DFT results

Sr2HgCrS4 (space group P4/mmm) (+1.5% shear strain between [001] and [100]) was studied in DFT (PBE), where its magnetic moment per atom equals 0.0 μ_B/atom. Within MACE-MPA-0 (machine-learned potential), ScCu₂InO₄ (space group P3̄m1, No. 164) (+2% biaxial (0001) strain at constant perpendicular cell length) is found to have a lowest ω_opt(Γ) (< 0 if imaginary) of 41.67 cm-1. Within DFT (PBE), wurtzite GaAs is found to have a theoretical VBM–CBM gap of 0.5 eV. Experiment gives GaAs (F-43m) a band gap of 1.4 eV (300 K). hcp Al (biaxially strained by +1% in the (0001) plane) was studied in PET-OMat-S (machine-learned potential), where its strain energy E_s equals 1.437 meV per atom and its average in-plane normal stress (+ tensile, − compressive) equals 1.331 GPa. Within HSE06@PBE, KLiNb₂O₆ (space group R3m, No. 160) is found to have a theoretical VBM–CBM gap of 3.9 eV. HfWN₂ (space group P3̄m1, No. 164) was studied in r2SCAN+rVV10, where its DOS within ~0.2 eV of E_F equals 0.192 states/eV per atom and its Fermi velocity averaged over the Fermi surface equals 4.412 10⁵ m/s. ordered PbS₀.₆Te₀.₄ (space group I4/mmm, No. 139) (+1.5% biaxial (110) strain at constant perpendicular cell length) was studied in DFT-LDA, where its strain energy E_s equals 5.712 meV per atom and its average in-plane normal stress (+ tensile, − compressive) equals 2.120 GPa. Within SevenNet-0 (machine-learned potential), Co₃Pd (space group P6̄m2, No. 187) is found to have a lowest ω_opt(Γ) (< 0 if imaginary) of 55.21 cm-1. rock salt VC (biaxially strained by -1.6% in the (001) plane) was studied in r2SCAN meta-GGA, where its DOS within ~0.2 eV of E_F equals 0.521 states/eV per atom, its Fermi velocity averaged over the Fermi surface equals 5.002 10⁵ m/s, its strain energy E_s equals 11.26 meV per atom and its average in-plane normal stress (+ tensile, − compressive) equals -12.98 GPa. Within PET-OMat-S (machine-learned potential), Mn₃Co₃Pt₂ (space group P4̄m2, No. 115) is found to have a volume per atom of 13 Å³ per atom. Within rev-vdW-DF2, β-NbRu (remark: doubtful: the cell is unstable against strain in DFT) is found to have an elastic stiffness c11 of 138.2 GPa, an elastic stiffness c12 of 298.7 GPa and an elastic stiffness c44 of 72.29 GPa. Within r2SCAN+rVV10, a two-dimensional crystal of SnSSe (strained +0.8% along both in-plane axes) (remark: doubtful) is found to have an EA of 5.4 eV. ordered NbAs₀.₂₅P₀.₇₅ (space group Pmm2, No. 25) (uniaxial ε_[010] = +1.5%, ε_⊥ = 0) was studied in DFT (PBEsol) (remark: doubtful), where its DOS within ~0.2 eV of E_F equals 0.138 states/eV per atom. Within DFT (PBE), Fe3CoPt3Ni5 (space group Pmmm) is found to have a DOS within ~0.4 eV of E_F of 0.888 states/eV per atom, a spin polarization around the Fermi energy of -50.91 % and a maximum site-projected spin moment of 2.970 μ_B. Within DFT (PBEsol), Cu₂CdSnO₄ (space group C2/m, No. 12) (biaxially strained by -2% in the (001) plane) is found to have a lattice strain perpendicular to the (001) planes of 2.229 %. Within DFT (PBE), In₂WO₆ (space group P4₂/mnm, No. 136) (+2% biaxial (001) strain at constant perpendicular cell length) is found to have a strain energy E_s of 10.67 meV per atom and an average in-plane normal stress (+ tensile, − compressive) of 6.352 GPa. LaHfNO₂ (space group Pmma, No. 51) was studied in PBE+U, where its theoretical VBM–CBM gap equals 1.3 eV. Measurements on LaHfNO2 (Pnma) find a band gap of 3.35 eV. Within DFT (PBE), InGaO₃ (space group P6₃/mmc, No. 194) is found to have a unit-cell parameter a of 3.367 angstrom, a lattice constant c of 12.21 angstrom, a crystal density of 6.443 g/cm3 and an avg. NN distance r_NN of 2.016 angstrom. As measured, it has a = 3.31, c = 12.039 Å (database record of J. Inorg. Nucl. Chem. 30). BaSrTi₂O₆ (space group P4mm, No. 99) (biaxially strained by +0.8% in the (001) plane) was studied in PBE0+D3(BJ)-ATM, where its theoretical VBM–CBM gap equals 4.0 eV. As measured, Ba0.5Sr0.5TiO3 (alloy, Pm-3m) has an optical gap of 3.96 eV (film). NiSi2 (space group Fm-3m) was studied in DFT (PBEsol) (remark: without LO-TO splitting), where its top zone-centre optical mode equals 330 cm-1. Within r2SCAN meta-GGA, CaHg₂P₂ (space group I4/mmm, No. 139) (in the CaHg₂As₂ lattice) is found to have a DOS within ~0.2 eV of E_F of 0.417 states/eV per atom. Within rev-vdW-DF2, MoO₃ (space group Cmcm, No. 63) (biaxially strained by +3% in the (010) plane) is found to have a strain energy E_s of 27.62 meV per atom and an average in-plane normal stress (+ tensile, − compressive) of 11.64 GPa. Within HSE06 hybrid DFT, SnOS (space group P2₁3, No. 198) is found to have a theoretical lowest direct bandgap of 0.878 eV. MnFe3 (space group Cmmm) was studied in DFT (PBEsol), where its DOS within ~0.2 eV of E_F equals 1.023 states/eV per atom, its Fermi velocity averaged over the Fermi surface equals 2.994 10⁵ m/s, its spin polarization around the Fermi energy equals 43.12 % and its maximum site-projected spin moment equals 2.284 μ_B. Within LAK, lacunar spinel Mo₄GaSe₈ is found to have a maximum site-projected spin moment of 0.251 μ_B. Within PET-OMat-S (machine-learned potential), Cu2ZnSnS4 (space group I-4) (-3% uniaxial strain along [001]) is found to have a volume per atom of 20 Å³ per atom. Experiment gives unstrained Cu2ZnSnS4 (I-4) a volume of 20.02 Å³/atom (293 K, diffraction). Within DFT-LDA, Sr2CoVO6 (space group P4/mmm) (at 4 GPa) (remark: doubtful) is found to have a maximum site-projected spin moment of 1.417 μ_B. Within SevenNet-l3i5 (machine-learned potential), beta-BiPd (biaxially strained by -1.6% in the (100) plane) is found to have a volume per atom of 22 Å³ per atom. As measured, unstrained BiPd (Cmc21) has a volume of 20.90 Å³/atom (diffraction). WHfO₄ (space group Cmmm, No. 65) (biaxially strained by +2.4% in the (001) plane) was studied in LAK, where its DOS within ~0.2 eV of E_F equals 0.680 states/eV per atom. La2TlAlO6 (space group P4/mmm) was studied in DFT (PBE), where its crystal density equals 7.394 g/cm3, its avg. NN distance r_NN equals 2.115 angstrom, its unit-cell parameter a equals 4.093 angstrom, its lattice constant c equals 8.114 angstrom and its mean distance between the thallium site and the 6 closest atoms equals 2.120 angstrom. Eu₃GaO (space group Pm3̄m, No. 221) (under uniaxial strain of +3% in the [111] direction) was studied in PBE+SOC, where its maximum site-projected spin moment equals 6.697 μ_B. Within r2SCAN meta-GGA, 6H-ZnS (initial symmetry P63mc) is found to have an energy relative to the R3m phase of -0.28 meV per atom.